According to PBE, Zn4ZrSb2As2 in P4/mmm (+3% biaxial strain in the (001) plane) (remark: doubtful) has an energy relative to the unstrained cell of 12.59 meV/atom. According to PET-MAD-S 1.6+D3(BJ) (machine-learned potential), ordered Hf₀.₅Ti₀.₅Cl₄ in P2, No. 3 has a volume of 26.0 Å³/atom. At the CHGNet 0.3.0 (machine-learned potential) level, ordered Ga₁.₅Al₀.₅O₃ in Cm, No. 8 (-1.5% [001] uniaxial strain) shows a volume of 10.6 Å³/atom. At the SevenNet-l3i5 (machine-learned potential) level, Co₇Mo₃Nb₂Zr in R3m, No. 160 shows an elastic constant C44 of 56.67 GPa, a Poisson's ratio (Hill average) of 0.366, a longitudinal speed of sound in a polycrystal of 5.827 km/s, a transverse speed of sound in a polycrystal of 2.680 km/s and an elastic Debye temperature of 378.4 K. At the LDA level, CsCl-type ZnAg (remark: without LO-TO splitting) shows a top optical phonon of 170 cm-1. At the PBE level, a two-dimensional (2D) nanosheet of As₂Se₃ shows an electron affinity of 3.36 eV. According to PET-OMat-S (machine-learned potential), Ni₉PtCo₂ in P4/mmm, No. 123 (remark: without LO-TO splitting) has a top optical phonon of 272 cm-1. At the LDA level, zinc-blende GaP in F-43m shows a computed band gap of 1.36 eV. Experimentally, it has a band gap of 2.25 eV (p-type). According to PBE, geikielite (MgTiO3) in R-3 has an energy relative to the I4/mcm structure of -254.9 meV/atom. At the LDA level, NbV₂N₃ in P-6, No. 174 (+0.75% (0001) biaxial strain) shows a volume of 9.8 Å³/atom. According to rev-vdW-DF2, Cd₄SSeTe₂ in Pm, No. 6 has an energy of formation of -0.38 eV/atom. According to MACE-MPA-0 (machine-learned potential), ordered In₀.₄Ga₀.₆Sb in R3m, No. 160 has a bulk modulus of 45 GPa. At the LDA level, PbCsClBr₂ in P4/mmm, No. 123 (remark: without LO-TO splitting) shows a top optical phonon of 175 cm-1. According to HSE06@PBE, ZrGe₂SiO₈ in Cmmm, No. 65 (+0.8% (001) biaxial strain) has a computed band gap of 4.00 eV. At the PBE level, Zn₂HgCdS₄ in P3m1, No. 156 (remark: doubtful) shows a mean electronic relative permittivity of 7.029 and a long-wavelength refractive index (mean over directions) of 2.651. At the PBEsol level, Al₂GaScN₄ in P-42m, No. 111 (5 GPa) shows a change in volume of -2.594 %. According to LAK, Hf₂LaKO₆ in Amm2, No. 38 (remark: doubtful: it includes the strain energy of another functional's geometry) has an energy of formation of -3.69 eV/atom. At the PET-OMat-S (machine-learned potential) level, double perovskite MoNiBa₂O₆ shows a volume of 13.6 Å³/atom. Measurements on it find a volume of 13.03 Å³/atom (diffraction). At the PBE+D2 level, a two-dimensional (2D) nanosheet of InS (-0.8% in-plane uniaxial strain perpendicular to the shortest lattice vector) shows an ionization energy of 6.38 eV. According to PBE, Al₆Te₇ in P2₁/m, No. 11 has a density of states within about 0.4 eV of the Fermi level of 0.180 states/eV per atom. According to HSE06, TiSiO₄ in Cmmm, No. 65 has a computed smallest direct gap of 2.465 eV. At the PET-MAD-S 1.6 (machine-learned potential) level, TaSiC₂ in P3m1, No. 156 shows a lowest optical phonon at the zone centre (negative if imaginary) of 87.30 cm⁻¹. According to PBE, ReO3-type AlF₃ (remark: without LO-TO splitting) has a top optical phonon of 627 cm-1. At the PBEsol level, ZrHfGe₂O₈ in P-4m2, No. 115 (constrained to the HfZrTi₂O₈ lattice) shows a computed smallest direct gap of 3.024 eV.